Simulation summary

With DFT-PBEsol, we obtain for tetragonal Li2BiVO6 [P4/m] (remark: doubtful) a N(E) within ~0.2 eV of EF of 0.130 states/eV per atom.
With GW (G₀W₀@PBEsol), we obtain for 4H-Si [P63/mmc] a calculated lowest direct bandgap of 1.851 eV. Experimentally, Si (Fd-3m) has a smallest direct gap of 3.4 eV (298 K, at Γ).
With PBE+U, we obtain for tetragonal LiAg2CrO3 [P42/mnm] a lattice parameter a of 9.575 Å and a length of lattice vector c of 4.227 Å.
With DFT-PBE, we obtain for orthorhombic ordered NbAs0.5P0.5 [Imm2] a lattice parameter a of 3.385 Å, a lattice constant b of 3.433 Å, a length of lattice vector c of 11.60 Å, a density of 7.186 g/cm³, an average nearest-neighbour interatomic distance of 2.567 Å and a shortest bond length from Nb to its first coordination sphere of 2.540 Å.
Calculations on orthorhombic lithium metagermanate [Cmc21] (ε_biax = +1% in the (010) plane, all other strains zero) with DFT-r2SCAN yield a lowest zone-center optical phonon frequency (negative if imaginary) of 154.9 1/cm.
Calculations on cubic CuAlCr4S8 [F-43m] with PW91 yield a largest local spin magnetic moment μ_spin of 2.685 μB. In experiments on it, the ordered moment is 2.2 μB (for Cr, 2 K, powder neutron diffraction).
Calculations on orthorhombic KTiOS [Pmm2] with DFT-PBE yield a calculated energy gap of 0.00 eV.
With PBE+D3(BJ), we obtain for orthorhombic ordered W0.5Mo0.5Se3 [Pmma] (at 2 GPa) an atomic volume of 30.0 Å³ per atom.
With bond-order (force field), we obtain for wurtzite GaAs [P63mc] (-0.75% uniaxial strain along [11-20]) (remark: without LO-TO splitting) an ω_max(Γ) of 311 1/cm. As measured, GaAs (P63mc) has a highest zone-centre phonon of 267 cm⁻¹ (nanostructure, Raman scattering at room temperature).
Calculations on L12 Pt3Zn [Pm-3m] with LAK yield a N(E) within ~0.2 eV of EF of 0.896 states/eV per atom and a mean Fermi speed of 4.417 10⁵ m/s.
Calculations on Al2B3N5 [R3m] (+1.5% uniaxial strain along [0001]) with LAK yield a calculated energy gap of 3.44 eV.
Calculations on zircon-type ScPO4 [I41/amd] (-0.5% biaxial strain in the (001) plane) with DFT (LDA) yield a calculated energy gap of 4.72 eV. Measurements on unstrained ScPO4 (I41/amd) find an optical gap of 7.5 eV (powder, exciton peak in VUV luminescence excitation spectrum).